Computed values

| Crystal | Space group | Case | experimental value | Theory | Remark | Result |
|---|---|---|---|---|---|---|
| Sn8AuNi | C222 | - | - | PBE | - | density of states within about 0.2 eV of the Fermi energy 0.382 states/eV per atom |
| WTiCB | R3m | - | - | WC | - | density of states within about 0.2 eV of the Fermi energy 0.370 states/eV per atom; mean carrier speed at the Fermi energy 4.506 10⁵ m/s |
| Ni2Pt | Immm | - | - | PBEsol | - | density of states within about 0.2 eV of the Fermi energy 1.493 states/eV per atom; mean carrier speed at the Fermi energy 2.666 10⁵ m/s; degree of spin polarisation around E_F -68.33 %; maximum site-projected spin moment 0.679 μB |
| VScBr6 | P-31m | +1% uniaxial strain along [1-100] | - | rVV10 | - | density of states within about 0.2 eV of the Fermi energy 0.733 states/eV per atom; degree of spin polarisation around E_F 100 %; maximum site-projected spin moment 1.822 μB; ΔE vs. the undeformed cell 0.191 meV atom⁻¹; uniaxial tensile stress (negative in compression) 0.219 GPa |
| tantalum carbide | Fm-3m | on the lattice of ZrC | - | PBE | - | density of states within about 0.2 eV of the Fermi energy 0.373 states/eV per atom; mean carrier speed at the Fermi energy 8.494 10⁵ m/s |
| PdCd2 | I4/mcm | - | - | WC | doubtful | density of states within about 0.2 eV of the Fermi energy 0.243 states/eV per atom |
| FeMn2Ni3 | P4mm | - | - | PBEsol | - | density of states within about 0.2 eV of the Fermi energy 1.397 states/eV per atom; degree of spin polarisation around E_F 20.56 %; maximum site-projected spin moment 2.038 μB |
| CeLaTe6 | - | sheet, -1% biaxial strain in its plane | - | PBEsol | doubtful | density of states within about 0.2 eV of the Fermi energy 0.724 states/eV per atom; degree of spin polarisation around E_F 64.64 %; maximum site-projected spin moment 0.588 μB |
| Sn2ZrAg2Sr | R3m | - | - | rev-vdW-DF2 | - | density of states within about 0.2 eV of the Fermi energy 0.208 states/eV per atom |
| TaVSi2 | Pmmm | - | - | SCAN | - | density of states within about 0.2 eV of the Fermi energy 0.551 states/eV per atom; mean carrier speed at the Fermi energy 5.611 10⁵ m/s |
| AlScTe2H2 | Pmm2 | - | - | LDA | doubtful: the k-mesh, or the interpolation on it, may be too coarse | density of states within about 0.2 eV of the Fermi energy 0.202 states/eV per atom |
| Mo2VLu | P2/m | on the lattice of ScVMo2 | - | PBE | - | density of states within about 0.2 eV of the Fermi energy 0.995 states/eV per atom; mean carrier speed at the Fermi energy 3.839 10⁵ m/s |
| HfWS2Se2 | P3m1 | - | - | rev-vdW-DF2 | - | density of states within about 0.2 eV of the Fermi energy 0.163 states/eV per atom |
| TaTiPb2O6 | P4/mmm | +0.8% uniaxial strain along [110] | - | PBEsol | - | density of states within about 0.2 eV of the Fermi energy 0.291 states/eV per atom; ΔE vs. the undeformed cell 0.246 meV atom⁻¹; uniaxial tensile stress (negative in compression) 1.060 GPa |
| TiZrSb2Br2 | - | ultrathin sheet, on the lattice of ZrTiAs2Br2 | - | PBE | doubtful | density of states within about 0.2 eV of the Fermi energy 0.552 states/eV per atom |
| HfTi5C2N2 | C2 | - | - | r2SCAN | - | density of states within about 0.2 eV of the Fermi energy 0.729 states/eV per atom |
| NbTaTiSi6 | P2 | - | - | LDA | - | density of states within about 0.2 eV of the Fermi energy 0.246 states/eV per atom |
| SnTiCo | P63/mmc | +0.5% biaxial strain in the (10-10) plane | - | PBE | - | density of states within about 0.2 eV of the Fermi energy 0.900 states/eV per atom; ΔE vs. the undeformed cell 0.325 meV atom⁻¹; average in-plane normal stress (+ tensile, − compressive) 0.872 GPa |
| ScHfB2 | Pmc21 | - | - | PBEsol | - | density of states within about 0.2 eV of the Fermi energy 0.661 states/eV per atom |
| BiHgO2 | P4mm | - | - | revPBE | - | density of states within about 0.2 eV of the Fermi energy 0.960 states/eV per atom; mean carrier speed at the Fermi energy 1.505 10⁵ m/s |
| PbMoCSn | Pmm2 | - | - | PBEsol | - | density of states within about 0.2 eV of the Fermi energy 0.590 states/eV per atom; mean carrier speed at the Fermi energy 3.810 10⁵ m/s |
| ordered ZrSi0.5Ge0.5 | Immm | - | - | PBE | - | density of states within about 0.2 eV of the Fermi energy 0.447 states/eV per atom; mean carrier speed at the Fermi energy 4.189 10⁵ m/s |
| FeNi | C2/m | -3% uniaxial strain along [010] | unstrained FeNi (alloy, Fm-3m): ordered moment 2.6 μB (for Fe, neutron diffuse scattering) | PBE | - | density of states within about 0.2 eV of the Fermi energy 0.969 states/eV per atom; mean carrier speed at the Fermi energy 2.709 10⁵ m/s; degree of spin polarisation around E_F -60.97 %; maximum site-projected spin moment 2.584 μB; ΔE vs. the undeformed cell 9.125 meV atom⁻¹; uniaxial tensile stress (negative in compression) -8.735 GPa |
| CoPtO2 | R-3m | - | - | PBEsol | doubtful | density of states within about 0.2 eV of the Fermi energy 0.193 states/eV per atom; mean carrier speed at the Fermi energy 5.873 10⁵ m/s; Drude ħω_p (c-axis component) 0.225 eV; ρ_0λ along c 5406 10⁻¹⁶ Ω m² |
| Pt4ZrSr | F-43m | - | - | rSCAN | - | density of states within about 0.2 eV of the Fermi energy 0.418 states/eV per atom |
| MnV3 | Cmmm | -1.2% uniaxial strain along [001] | - | PBE | - | density of states within about 0.2 eV of the Fermi energy 0.959 states/eV per atom; ΔE vs. the undeformed cell 1.224 meV atom⁻¹; uniaxial tensile stress (negative in compression) -2.438 GPa |
| Ru4Mn2MoZr | R-3m | - | - | r2SCAN | - | density of states within about 0.2 eV of the Fermi energy 0.623 states/eV per atom; degree of spin polarisation around E_F 67.38 %; maximum site-projected spin moment 3.740 μB |
| Ru2HfN3 | P-3m1 | - | - | r²SCAN+rVV10 | - | density of states within about 0.2 eV of the Fermi energy 0.554 states/eV per atom |
| Pt2LaZn | P4/mmm | - | - | PW91 | - | density of states within about 0.2 eV of the Fermi energy 0.395 states/eV per atom; mean carrier speed at the Fermi energy 6.317 10⁵ m/s; Hill-averaged shear modulus G_H 26.98 GPa; polycrystalline Young's modulus (Hill) 74.92 GPa; C11 123.9 GPa; C12 91.05 GPa |
| RuAl2 | Fm-3m | - | - | BLYP | - | density of states within about 0.2 eV of the Fermi energy 0.447 states/eV per atom; mean carrier speed at the Fermi energy 7.191 10⁵ m/s |
| bcc cesium | - | - | shear modulus 0.66 GPa (bcc), Young's modulus 1.7 GPa (bcc, 298 K), C11 2.47 GPa (bcc, single crystal, 78 K), C12 2.06 GPa (cubic, single crystal, 78 K) | PBE+D3(BJ) | - | density of states within about 0.2 eV of the Fermi energy 1.281 states/eV per atom; mean carrier speed at the Fermi energy 5.322 10⁵ m/s; Hill-averaged shear modulus G_H 0.78 GPa; polycrystalline Young's modulus (Hill) 2.08 GPa; C11 2.53 GPa; C12 2.06 GPa |
| WGeSi | I4mm | +2.25% biaxial strain in the (100) plane | - | PBEsol | - | density of states within about 0.2 eV of the Fermi energy 0.234 states/eV per atom; mean carrier speed at the Fermi energy 4.628 10⁵ m/s; ΔE vs. the undeformed cell 19.39 meV atom⁻¹; average in-plane normal stress (+ tensile, − compressive) 9.170 GPa |